Rb₂S₃ [Cmc2₁, No. 36]; PBEsol; volume per atom: 29.2 Å3/atom; vs experiment: volume 30.28 Å³/atom (diffraction)
Pt4Pd [C2/m], -0.5% biaxial strain in the (001) plane; EAM (force field); volume per atom: 14.9 Å3/atom
ordered Sn₀.₇₅Si₀.₂₅O₂ [R3̄, No. 148], +2% [112̄0] uniaxial strain; vdW-DF-cx; volume per atom: 10.6 Å3/atom
cubic perovskite CsCdF3 [Pm-3m]; r2SCAN; volume per atom: 18.1 Å3/atom
AgAl₃Cu [Cm, No. 8]; PBEsol; volume per atom: 15.1 Å3/atom
C₂Ge₂Si₃Sn [P3m1, No. 156]; LDA; volume per atom: 16.5 Å3/atom
Hf₃N₆Nb₂Zr [P3m1, No. 156], biaxially strained by +2.4% in the (0001) plane; r2SCAN; volume per atom: 11.6 Å3/atom
Cs₂S₃ [Cmc2₁, No. 36]; PBE; volume per atom: 36.8 Å3/atom; vs experiment: volume 34.21 Å³/atom (diffraction)
CoO₃P [P4mm, No. 99], pressure: 5 GPa; PBE+rVV10L+U; volume per atom: 9.8 Å3/atom
CrFeCo4Ge2 [R-3m]; PBEsol; volume per atom: 11.3 Å3/atom
CTiZr₂ [P6₃/mmc, No. 194]; PBEsol; volume per atom: 16.9 Å3/atom
Ge₂NbSi₆Ti₂Zr [C222, No. 21], biaxially strained by +0.8% in the (010) plane; r2SCAN; volume per atom: 15.4 Å3/atom